Calculated properties

Q: What does PBEsol give for VCoGe (space group F-43m)?
A: The volume is 13.4 Å³/atom.

As measured, PtSi (Pnma) has a volume of 14.95 Å³/atom (diffraction).
Task: estimate the MS1 result for PtSi (space group P4/nmm).
Answer: volume 14.2 Å³/atom

Task: estimate the PET-OMat-S (machine-learned potential) result for GaAl$_2$AsBi$_2$ (space group P3m1).
Answer: bulk modulus 42 GPa

When ScAlO3 (perovskite, Pnma) is measured, the shear modulus is 140 GPa (isotropic aggregate value).
Task: estimate the PET-OMat-S (machine-learned potential) result for scandium aluminate (ScAlO$_3$) (space group R$\bar{3}$).
Answer: shear modulus (Hill average) 101.3 GPa, Young's modulus (Hill average) 258.9 GPa, elastic constant C11 352.3 GPa, elastic constant C12 158.8 GPa, elastic constant C13 105.7 GPa and elastic constant C33 315.2 GPa

Q: What does r2SCAN give for Os$_2$SrO$_6$ (space group P$\bar{3}$1m) (+0.5% isotropic strain within the (0001) plane)?
A: The energy relative to the unstrained cell is 0.619 meV/atom and the mean in-plane stress, positive in tension is 1.373 GPa.

Task: estimate the PET-MAD-S 1.6 (machine-learned potential) result for Hf2PbGeO8 (space group Cmmm).
Answer: shear modulus (Hill average) 98.33 GPa, Young's modulus (Hill average) 254.6 GPa, Poisson's ratio (Hill average) 0.294, longitudinal speed of sound in a polycrystal 6.191 km/s, transverse speed of sound in a polycrystal 3.341 km/s and elastic Debye temperature 484.8 K

Task: estimate the HSE06 result for InRe (space group P6/mmm).
Answer: calculated band gap 0.00 eV

Q: What does r2SCAN give for FeV$_4$ (space group I4/m) (at a pressure of 6 GPa)?
A: The volume is 12.1 Å³/atom.